Simulation summary

According to HSE06, CaAg2Si2 in I4/mmm (-2.4% biaxial strain in the (100) plane) has a volume of 18.6 Å³ per atom.

At the GFN1-xTB (tight binding) level, SnSi4 in I-4m2 (-2% biaxial strain in the (001) plane) shows a volume of 23.2 Å³ per atom.

At the r²SCAN+rVV10 level, W3Ru2Ni in P4/mmm shows a volume of 14.1 Å³ per atom.

According to EAM (force field), TaNi7 in Fm-3m has a volume of 11.4 Å³ per atom.

According to r2SCAN, AuAl8 in I4/mmm (-1.5% biaxial strain in the (100) plane) has a volume of 15.6 Å³ per atom.

According to GFN1-xTB (tight binding), WRu8 in I4/mmm has a volume of 14.4 Å³ per atom.

At the r2SCAN level, LaRuZn in P-62m shows a volume of 20.0 Å³ per atom.

According to CHGNet 0.3.0 (machine-learned potential), CrGeAl2 in I4/mmm (at 15 GPa) has a volume of 12.9 Å³ per atom.

At the HSEsol+SOC level, Mg3Zn4Si2 in P-62m shows a volume of 16.6 Å³ per atom.

At the r2SCAN level, Nb4VCo5 in P4/mmm shows a volume of 13.4 Å³ per atom.

At the r2SCAN level, AgCo4Ni3 in C2/m shows a volume of 11.5 Å³ per atom.

At the PBEsol level, HfInS2 in R-3m shows a volume of 23.3 Å³ per atom.

At the MACE-MPA-0 (machine-learned potential) level, Pd4CuIn in F-43m shows a volume of 17.0 Å³ per atom.

At the PET-OMat-S (machine-learned potential) level, WPO4F in C2/c (+2% biaxial strain in the (001) plane) shows a volume of 14.7 Å³ per atom.

According to HSE06, CaInSb in P6_3/mmc (at 2 GPa) has a volume of 27.9 Å³ per atom.

According to PBEsol, Tl5HF4 in C2/m has a volume of 20.4 Å³ per atom.

At the LAK level, Pb3SiO in Pm-3m shows a volume of 26.2 Å³ per atom.

At the GFN1-xTB (tight binding) level, Si5GeSn4 in R3m shows a volume of 26.4 Å³ per atom.

According to r2SCAN, PbSi5 in Fmm2 (-1% uniaxial strain along [100]) has a volume of 24.0 Å³ per atom.

At the SevenNet-l3i5 (machine-learned potential) level, LiUO3 in R-3c shows a volume of 13.2 Å³ per atom.

According to r2SCAN, MoMnAs in P-43m (+1.5% uniaxial strain along [110]) has a volume of 15.4 Å³ per atom.

At the r2SCAN level, RuNi3SiGe in P-6m2 shows a volume of 11.9 Å³ per atom.

Experiment gives CuNbO3 (C2/m) a volume of 13.54 Å³/atom (diffraction). At the r2SCAN level, CuNbO3 in C2/m shows a volume of 13.7 Å³ per atom.

According to r2SCAN, MgHgTe2 in Fdd2 has a volume of 34.6 Å³ per atom.

At the vdW-DF-cx level, In5GaN5As in P3m1 shows a volume of 17.1 Å³ per atom.

According to PBEsol, Sc2FeAlC in P4/mmm has a volume of 14.7 Å³ per atom.

At the OFR2 level, CoV in Pm-3m (-0.5% uniaxial strain along [110]) shows a volume of 11.8 Å³ per atom.

At the mBEEF level, InGa4N2As3 in R3m shows a volume of 19.1 Å³ per atom.

According to SCAN+rVV10, RbCuMnTe2 in I-4m2 (-1.2% uniaxial strain along [001]) has a volume of 28.1 Å³ per atom.

Experiment gives ZnS (P63mc) a volume of 19.81 Å³/atom (diffraction). At the r2SCAN level, wurtzite zinc sulphide in P6_3mc shows a volume of 19.6 Å³ per atom.

According to PET-OMat-S (machine-learned potential), ZnAu5P in P4/mmm has a volume of 17.9 Å³ per atom.

According to PBEsol, Cd3Mg3SSe5 in Cm has a volume of 26.5 Å³ per atom.